We ran LDA on rhombohedral WHfCAl (space group R3m, rhombohedral) (with the lattice vectors of WTiCAl) and found that its density of states within about 0.2 eV of the Fermi level is 0.466 states/eV per atom and its mean Fermi velocity is 3.944 10⁵ m/s. When CuAu-ordered GaInSb2 (space group P-4m2) (at 1.5 GPa) is calculated with r2SCAN+rVV10 (remark: without LO-TO splitting), the highest zone-center phonon is 216 cm⁻¹. We ran GGA-PBEsol on cubic strontium titanium trioxide (space group Pm-3m, cubic) (biaxial ε∥ = +2.4%, (001) plane) and found that its volume is 12.2 Å³ per atom. In the lab, unstrained SrTiO3 (Pm-3m) shows a volume of 11.85 Å³/atom (diffraction). We ran WC on orthorhombic sodium metagermanate (space group Cmc2_1, orthorhombic) (biaxial ε∥ = -3%, (001) plane) and found that its electron effective mass is 0.43 electron masses. We ran HSE06@PBE on GaInP2 (space group P3m1) and found that its calculated smallest direct gap is 1.392 eV. When Ga0.5In0.5P (alloy, F-43m) is measured, the band gap is 1.9 eV (298 K, direct, random alloy (disordered Ga/In)). When fluorite-type cobalt disilicide (space group Fm-3m, cubic) is calculated with GGA-PBEsol, the lattice constant a is 5.313 Å, the density is 5.098 g/cm³ and the mean distance to the nearest neighbour is 2.301 Å. Measurements on CoSi2 (Fm-3m) find a = 5.35 Å (C1) and a density of 4.9 g/cm³ (cubic, 298 K). We ran GGA-PBE on a nanosheet of HfNbS4 (strained +1% along both in-plane axes) and found that its density of states within about 0.2 eV of the Fermi level is 0.448 states/eV per atom, its energy relative to the unstrained cell is 1.876 meV/atom and its mean in-plane stress, positive in tension is 0.965 N/m. When SnMoO5 (space group Amm2) is calculated with LDA, the volume is 13.6 Å³ per atom. When triclinic La3CI5 (space group P-1, triclinic) is calculated with GGA-PBEsol, the volume is 36.7 Å³ per atom. We ran GGA-PBEsol on Cd3Mg3S5Se (space group P3m1) and found that its volume is 24.2 Å³ per atom. We ran GGA-PBEsol on monoclinic NbW6MoPt4 (space group Pm, monoclinic) (biaxial ε∥ = +2%, (010) plane) and found that its lattice constant a is 4.835 Å, its lattice constant b is 4.407 Å, its lattice constant c is 8.981 Å, its density is 17.98 g/cm³, its mean distance to the nearest neighbour is 2.699 Å and its shortest distance from Pt to its first shell of neighbours is 2.672 Å. We ran r²SCAN on Ga6SbBi5 (space group Pmm2) and found that its density of states within about 0.4 eV of the Fermi level is 0.072 states/eV per atom.